Calculated properties

Crystal  Symmetry  System  Method  Remark  Result  experiment
RaCrS₂  P4/nmm  spins alternating (100) planes  HSE  -  magnetic moment per atom 0.00 μB/atom  -
Kr  P63/mmc  at 8 GPa  DFT-LDA  -  directionally averaged hole effective mass (harmonic mean) 0.923 mₑ  -
Fe₃Pt₂Ni  C2/m  at 9 GPa  MACE-MPA-0 (machine-learned potential)  -  volume 12.8 Å³/atom  -
Zr₃O  P6₃22  +3% biaxial strain in the (11-20) plane  BEEF-vdW  -  density of states within about 0.2 eV of the Fermi energy 0.750 states/eV per atom; E_strain 17.27 meV atom⁻¹; ⟨σ∥⟩ (tension positive) 4.706 GPa  -
Fe₃Sn  P6₃/mmc  +1% biaxial strain in the (10-10) plane, other dimensions held  r²SCAN  -  density of states within about 0.2 eV of the Fermi energy 0.513 states/eV per atom; spin polarization P close to the Fermi level -32.38 %; largest local magnetic moment (spin contribution) 2.816 μ_B  unstrained Fe3Sn (P63/mmc): ordered moment = 2.27 μB (single crystal, for Fe, 2 K, SQUID saturation magnetisation per Fe)
CdHg3S4  Pmm2  -  HSE  -  theoretical density 6.740 g/cc; mean nearest-neighbour distance 2.559 Å  -
Cr₂FePt₉  P4/mmm  -  r²SCAN  -  magnetic moment per atom 0.92 μB/atom  -
Ag₂N₂C₂SO  Pm  -  rev-vdW-DF2  -  directionally averaged hole effective mass (harmonic mean) 0.815 mₑ; shear modulus (VRH average) 4.21 GPa; E_Hill 11.57 GPa; Poisson's ratio (Voigt–Reuss–Hill average) 0.374; longitudinal sound velocity vl (polycrystalline) 2.346 km s⁻¹  -
A15 V3Sn  Pm-3n  -  r²SCAN  -  density of states within about 0.2 eV of the Fermi energy 1.425 states/eV per atom  -
ZnIn₂SnN₄  Pm  -  GGA-PBEsol  -  formation energy per atom 0.01 eV atom⁻¹  -
V₂C  I4/mcm  -  PET-OMAD-S (machine-learned potential)  without LO-TO splitting  maximum zone-center phonon frequency (no LO-TO splitting) 592 1/cm  -
double perovskite LiLa₂TaO₆  -  at 3 GPa  GGA-PBEsol  -  volume 12.4 Å³/atom  -